Simulation summary

ordered Ga0.5Al0.5P (R3m, no. 160), with the lattice vectors of GaAlAs2
functional: DFT-PBE
mean nearest-neighbour (NN) spacing: 2.483 Å
mean P-site bond distance (CN = 4): 2.486 Å

Sr3MgNb2O9 (P-3m1, no. 164)
functional: DFT-PBE
remark: doubtful
direction-averaged hole mass mh (harmonic mean): 1.280 m_0

LiSrIn3P4 (P-43m, no. 215)
functional: DFT-PBEsol
bulk modulus B: 53 GPa

InGaO3 (R3c, no. 161), -1.5% (0001) biaxial strain
functional: GLLB-SC
remark: doubtful
direction-averaged hole mass mh (harmonic mean): 1.735 m_0

ordered InP0.75As0.25 (Cm, no. 8), +1.5% (001) biaxial strain
functional: GFN1-xTB (tight binding)
E_strained − E_unstrained: 3.209 meV per atom
mean in-plane stress σ∥ (positive = tensile): 1.268 GPa

RuBi2FeO6 (R3, no. 146)
functional: PET-OMat-S (machine-learned potential)
bulk modulus B: 104 GPa

CoAl2 (P-3m1, no. 164), at 4 GPa
functional: DFT (LDA)
net magnetization: 0.1 μB per atom

Mn2Se3O9 (P63/m, no. 176)
functional: DFT-r2SCAN
largest local spin magnetic moment μ_spin: 3.930 μB

ordered NbS0.75Se0.75Te0.5 (P3m1, no. 156)
functional: DFT (LDA)
mean density of states in a window of roughly ±0.4 eV centred on EF: 0.788 states/eV per atom

FeSi (Fm-3m, no. 225)
functional: DFT-PBE
remark: not the ground state
mean density of states in a window of roughly ±0.2 eV centred on EF: 1.391 states/eV per atom
Fermi velocity averaged over the Fermi surface: 2.558 10⁵ m/s
DOS spin polarization near EF: -61.68 %
largest local spin magnetic moment μ_spin: 1.238 μB

rock-salt LaP (Fm-3m)
functional: DFT (LDA)
G_VRH: 49.46 GPa
modulus of elasticity (Hill average): 123.8 GPa
C11: 193.8 GPa
C12: 27.80 GPa
C44: 34.49 GPa
VRH Poisson's ratio: 0.252

Ta (Im-3m)
functional: DFT-PBE
volume: 18 Å^3/atom
expt.: volume 18.06 Å³/atom (diffraction)